Calculated properties

Ca3In2O6 in I4/mmm by DFT-r2SCAN → computed band gap 1.6 eV
tetragonal ordered Li₃Sb₀.₅As₀.₅ in P4/nmm, #129, 2 + 2 superlattice by WC → volume 16 Å³/atom
tetragonal AgPdHf₂ in P4/mmm, #123 by DFT-HSE06 (remark: without LO-TO splitting) → highest zone-center phonon frequency 137 cm-1
orthorhombic dicyanogen in Pbca, #61, at 1 GPa by r2SCAN+D3(BJ) → lowest optical phonon at the zone centre (negative if imaginary) 59.79 cm⁻¹
trigonal RuHfI₆ in P3̄1m, #162, -1.5% biaxial strain in the (0001) plane by DFT (LDA) → energy relative to the unstrained cell 1.499 meV/atom, mean in-plane stress, positive in tension -0.514 GPa
hexagonal bismuth selenochloride in P6₃mc, #186 by HSE06+D3 → computed smallest direct gap 2.088 eV
orthorhombic ordered W₀.₅Mo₀.₅Ru₂Ag in Amm2, #38 by DFT-PBEsol → bulk modulus 244 GPa
Al6NP5 in Pmm2 by GW (G₀W₀@r2SCAN) → computed band gap 1.4 eV
tetragonal Zn₂BeCaO₄ in I4̄2m, #121 by DFT-PBEsol → elastic Debye temperature 439.5 K
rhombohedral ordered In₀.₂₅Ga₀.₇₅N in R3m, #160, +2.25% shear strain between [1-100] and [11-20] by PBEsol0 → computed band gap 2.4 eV; vs experimental value: In0.25Ga0.75N (alloy, wurtzite, P63mc): band gap 2.71 eV (film, spectroscopic ellipsometry)
orthorhombic ordered In₀.₂₅Al₀.₇₅Sb in Pmm2, #25, +1.6% uniaxial strain along [100], other dimensions held by vdW-DF2 → computed band gap 0.0 eV
La2Ag3Ga in Cm by vdW-DF2 (remark: doubtful) → density of states within about 0.2 eV of the Fermi level 0.840 states/eV per atom